Simulation summary

At the DFT (PBEsol) level, the (0 0 1) cubic manganese monogermanide surface (space group P2₁3) (7.0 Å film) (remark: doubtful) shows a D(E) averaged from about 0.2 eV below to about 0.2 eV above E_F of 0.753 states/eV per atom.
At the DFT (PBEsol) level, the (1 1 1) cubic Mn₃Ge surface (space group Pm3̄m) (4.1 Å film) shows a surface energy per unit area of 2.0 J m⁻².
According to DFT-LDA, the (1 0 0) tetragonal AlIn₂P₃ surface (space group I4̄m2) (8.1 Å film) (remark: doubtful: it includes the strain energy of another functional's geometry) has a surface energy per unit area of 0.9 J m⁻².
At the DFT (PBEsol) level, the (100) surface of Ga3Al2Sb5 (space group Imm2) (8.7 Å film) shows an E_vac − E_CBM of 4.1 eV.
When GaSe (phase not stated) is measured, the electron affinity is 3.35 eV. According to MS2, a two-dimensional structure of hexagonal gallium monoselenide (space group P6̄m2) (2 layers) has an E_vac − E_CBM of 3.7 eV.
At the MACE-MPA-0 (machine-learned potential) level, the (10-10) surface of SiGe (space group R-3m) (5.7 Å film, hydrogen-capped) shows a surface energy referenced to the bulk and molecular H₂ of 0.312 J m⁻².
At the PBE+D3(BJ) level, orthorhombic GaAl₃N₂As₂ (space group Cmm2) shows a calculated E_gap of 0.0 eV.
As measured, Sn (Fd-3m) has a = 6.489 Å (alpha) and a density of 5.77 g/cm³ (α (gray), 293 K). According to DFT (PBEsol), α-elemental tin (space group Fd3̄m) has an a-axis lattice constant of 6.529 angstrom, a volumetric mass density of 5.667 g/cm^3, an avg. NN distance r_NN of 2.827 angstrom and a d_min (non-H atoms only) of 2.827 angstrom.
According to DFT (r2SCAN), substitutional C on the N site (site 2 of 8) in monoclinic GeSi₂N₄ (space group Pm) (6.25% C) has a total spin moment per cell of 1 μ_B and a largest local spin magnetic moment μ_spin of 0.401 μ_B.
According to DFT (r2SCAN), substitutional Ga on the Si site (site 1 of 2) in tetragonal LuSi₂NbO₈ (space group I4̄m2) (1 in 6) (remark: doubtful) has a total spin moment per cell of 0.999 μ_B.
Experimentally, CuInO2 (R-3m) has a volume of 13.60 Å³/atom (diffraction). According to MACE-MPA-0 (machine-learned potential), delafossite copper indium oxide has a volume of 14 Å³/atom.
At the AM05 level, the (112̄0) hexagonal Zn₂ScTe₃H surface (space group P6̄m2) (3.9 Å film) shows an ionization energy of 5.4 eV.
According to revTPSS, the (101̄0) wurtzite aluminium nitride surface (13.5 Å film) (remark: doubtful: it includes the strain energy of another functional's geometry) has a surface energy per unit area of 2.3 J m⁻².
According to PET-OMAD-S (machine-learned potential), the (1 0 0) orthorhombic Al₂GaAs₃ surface (space group Imm2) (6.1 Å film) has a surface energy per unit area of 0.8 J m⁻².
According to DFT (PBE), tetragonal Sc₃Y₂N₅ (space group I4/mmm) has a calculated E_LUMO − E_HOMO of 0.000 eV.
At the DFT (r2SCAN) level, a sheet of Sn2ZrPtS4Se4 shows a directionally averaged hole effective mass (harmonic mean) of 0.458 mₑ and a highest Γ-point phonon frequency of the simulation cell of 304.5 cm⁻¹.
At the DFT (PBEsol) level, substitutional Nb on the Ti site in rhombohedral TiMg₂SiO₆ (space group R3) (1 in 4) shows a total spin moment per cell of 0.999 μ_B and a largest local spin magnetic moment μ_spin of 0.372 μ_B.
At the PW91 level, the (010) surface of Sb4S3Te3 (space group C2/m) (8.2 Å film) (remark: doubtful: it includes the strain energy of another functional's geometry) shows a surface energy per unit area of 0.3 J m⁻².
At the DFT (PBEsol) level, the (0 1 0) monoclinic WHfN₂O₂ surface (space group Pc) (10.1 Å film) shows an E_vac − E_CBM of 5.1 eV.
According to PET-OMAD-S+D3(BJ) (machine-learned potential), the (0 1 0) monoclinic Al₂GaInN₄ surface (space group Cm) (6.5 Å film) has a surface energy per unit area of 2.2 J m⁻².
At the DFT (PBEsol) level, CsCl-type MgLi shows a D(E) averaged from about 0.4 eV below to about 0.4 eV above E_F of 0.415 states/eV per atom.
According to hybrid DFT (HSE06), the (1 0 0) monoclinic NaK₄Cl₅ surface (space group C2/m) (19.1 Å film) has a calculated minimum direct band gap of 4.689 eV.
At the DFT (PBE) level, tetragonal Cu₂BaB₂O₆ (space group I4/mcm) (remark: not the ground state) shows a volumetric mass density of 4.039 g/cm^3, an avg. NN distance r_NN of 1.616 angstrom, an a-axis lattice constant of 9.192 angstrom, a cell length c of 7.436 angstrom and a mean interatomic distance between barium and its 8 nearest neighbouring atoms of 2.802 angstrom.
According to DFT-LDA, the (1 0 0) monoclinic cadmium metasilicate surface (space group C2/m) (13.5 Å film) has an ionization energy of 7.4 eV.
At the DFT (PBE) level, monoclinic Cd₆Te₃SSe₂ (space group Cm) shows an incompressibility of 40 GPa.
At the DFT-LDA level, a neutral Si-on-Nb antisite in hexagonal NbSiC₂ (space group P6₃mc) (32-atom cell, from the pure elements) (remark: doubtful) shows a ΔE_f of -0.3 eV.
At the DFT (PBE) level, the (0 0 1) monoclinic hafnium zirconate surface (space group P2₁) (15.8 Å film) shows an ionization energy of 4.5 eV.
At the DFT (PBE) level, trigonal Zn₃Au₂Cu₇ (space group P321) shows a volumetric mass density of 10.56 g/cm^3, an avg. NN distance r_NN of 2.621 angstrom, an a-axis lattice constant of 4.666 angstrom, a cell length c of 8.628 angstrom, a mean interatomic distance between copper and its 12 nearest neighbouring atoms of 2.668 angstrom and a mean interatomic distance between gold and its 12 nearest neighbouring atoms of 2.682 angstrom.
According to PBE+D3(BJ), a two-dimensional structure of orthorhombic YLaTe₆ (space group Amm2) (1 layer) has an avg. NN distance r_NN of 3.134 angstrom, a separation of the outermost nuclei along the surface normal of 9.261 angstrom and an a-axis lattice constant of 4.340 angstrom.
According to PW91, a (110)-oriented slab of indium monobismuthide (about 10 Å thick) has an ionization energy of 4.2 eV.
At the WC level, the (1 1 1) pyrite-type palladium diantimonide surface (11.2 Å film) (remark: doubtful: it includes the strain energy of another functional's geometry) shows a surface energy per unit area of 1.0 J m⁻².
At the DFT (r2SCAN) level, In substituting for Ge in ThGeSe (space group I4/mmm) (1 in 10) (remark: doubtful) shows a substitution energy of 0.8 eV.